First-principles data

| Crystal | Space group | Case | observed | Functional | Remark | Result |
|---|---|---|---|---|---|---|
| ordered Sn0.5Ge0.5S0.25Se0.75 | Pm | 4:4 superlattice | - | rev-vdW-DF2 | - | avg. distance from Ge to its 3 NNs 2.593 Å; avg. distance from Sn to its 3 NNs 2.760 Å |
| Co3Mn | Pmm2 | - | - | MEAM (force field) | - | Voigt–Reuss–Hill shear modulus 70.55 GPa; Hill Young's modulus EH 188.1 GPa; maximum zone-centre phonon frequency ω_max of the modelled cell 263.6 1/cm |
| GaAlIn4As4Sb2 | P3m1 | 1:1 superlattice | - | PET-MAD-S 1.6 (machine-learned potential) | - | V/N 28.7 A^3/atom |
| HfSTe | - | atomically thin sheet, double layer, interlayer rotation 180°, Te at the S top site | - | optB86b-vdW | - | electronic DOS in a window of about ±0.2 eV centered on the Fermi energy 0.218 states/eV per atom |
| Ni2Co2FeMn | P4mm | 1:1 superlattice | - | PET-OMat-S (machine-learned potential) | - | V/N 11.1 A^3/atom |
| CdCl2 | - | atomically thin sheet | - | PBE+D3(BJ) | - | cell length a 3.834 Å; avg. NN distance rNN 2.652 Å; distance between the outermost atomic planes 2.920 Å |
| ordered Ga0.5Al0.5As0.75Sb0.25 | C2 | - | - | GGA-PBEsol | - | cell length a 12.93 Å; lattice constant b 5.791 Å; unit cell dimension c 5.791 Å; volumetric mass density 4.623 g/cm3; avg. NN distance rNN 2.480 Å; lattice angle β of the conventional cell 116.6 ° |
| GaAlCO | P3m1 | 3:3 superlattice | - | MACE-MPA-0 (machine-learned potential) | - | V/N 12.2 A^3/atom |
| MoNbSe2S2 | P-6m2 | 2:2 superlattice | - | r²SCAN | doubtful | electronic DOS in a window of about ±0.4 eV centered on the Fermi energy 0.411 states/eV per atom |
| Fe2PtNi | P4/mmm | 2:2 superlattice | - | SevenNet-0 (machine-learned potential) | - | V/N 12.6 A^3/atom |
| ordered Cs0.25K0.75HgSb | P2/m | - | - | PET-MAD-S 1.6+D3(BJ) (machine-learned potential) | - | ΔEf -0.46 eV atom⁻¹ |
| PbSe | - | atomically thin sheet, parallel-stacked bilayer with Pb in the hollow position | - | HSE | doubtful | ionization energy 6.28 eV |
| Zn4SSe2Te | I-42m | - | - | GGA-PBE | - | cell length a 5.778 Å; unit cell dimension c 11.52 Å; volumetric mass density 5.000 g/cm3; avg. NN distance rNN 2.440 Å; avg. distance from Zn to its 4 NNs 2.503 Å |
| ordered Al0.5In0.5GaNAs | Pm | 1:1 superlattice | - | GGA-PBE | - | volumetric mass density 5.271 g/cm3; avg. NN distance rNN 2.111 Å; cell length a 6.150 Å; lattice constant b 3.636 Å; unit cell dimension c 6.469 Å; lattice angle β of the conventional cell 90.21 ° |
| TaSe2 | - | atomically thin sheet, double layer, interlayer rotation 180°, Se at the Ta top site | - | SCAN | - | work function 5.56 eV |
| M'-TaYO4 | P2/c | - | formation enthalpy = -2067 kJ/mol (M' monoclinic, powder, 298 K, oxide melt solution calorimetry with literature oxide enthalpies) | RPBE | doubtful: it includes the strain energy of another functional's geometry | ΔEf -3.16 eV atom⁻¹ |
| ordered Cd0.5Zn0.25Hg0.25Se0.5Te0.5 | Pc | 2:2 superlattice | - | RPBE+D3 | doubtful: the gap is so narrow that the bands may be inverted | me* 0.03 m₀ |
| GaSe | - | atomically thin sheet, double layer, interlayer rotation 180°, Se at the Ga top site | - | DFT-LDA | - | electron affinity χ 4.37 eV |
| SnGe3 | Pmn21 | - | - | GFN1-xTB (tight binding) | - | V/N 26.0 A^3/atom |
| ordered Hf0.5Ti0.5Si0.5Ge0.5 | Pmma | 2:2 superlattice | - | GGA-PBEsol | - | avg. distance from Si to its 12 NNs 2.858 Å |
| ordered CdTe0.5Se0.5 | P4/mmm | 3:3 superlattice | - | CHGNet 0.3.0 (machine-learned potential) | doubtful: it relaxed to a cell whose proportions differ from the given one's by over 8% | V/N 28.6 A^3/atom |
| Bi2Pt2LuDy | P-4m2 | 1:1 superlattice | - | GGA-PBE | - | V/N 25.4 A^3/atom |
| RuSi2 | Fm-3m | - | - | GGA-PBEsol | - | electronic DOS in a window of about ±0.4 eV centered on the Fermi energy 0.634 states/eV per atom |
| InAlNSb | P3m1 | - | - | r²SCAN | - | electronic DOS in a window of about ±0.4 eV centered on the Fermi energy 0.198 states/eV per atom |
| CoFe2Mn | Pmmm | - | - | vdW-DF-cx | - | electronic DOS in a window of about ±0.4 eV centered on the Fermi energy 1.054 states/eV per atom; spin polarization near the Fermi level 37.38 %; maximum local spin moment 2.420 μ_B |
| NiClBr | - | atomically thin sheet | - | HSE | doubtful | ionization energy 7.22 eV |
| ordered In0.5Ga0.5AlO3 | Pm | 2:2 superlattice | - | r²SCAN | doubtful | reciprocal of the direction-averaged inverse hole effective mass 1.488 m₀ |
| InSbSe2Te | - | atomically thin sheet | - | HSE | doubtful | electron affinity χ 4.87 eV |
| GdC | Fm-3m | - | - | GGA-PBEsol | - | volumetric mass density 8.592 g/cm3; avg. NN distance rNN 2.538 Å; cell length a 5.077 Å; avg. distance from C to its 6 NNs 2.538 Å |
| CoPdNi | P3m1 | - | - | PW91 | - | electronic DOS in a window of about ±0.4 eV centered on the Fermi energy 1.169 states/eV per atom; spin polarization near the Fermi level -68.66 %; maximum local spin moment 1.817 μ_B |
| BaSrZr2O6 | P4/mmm | 1 + 1 superlattice | - | rigid-ion Morse (force field) | - | V/N 14.6 A^3/atom |
| BiSbSe2Te | - | atomically thin sheet, 2L, parallel, top-layer Se over bottom-layer Te | - | PBE+D3(BJ) | - | adhesion energy between the two layers 0.417 J m-2 |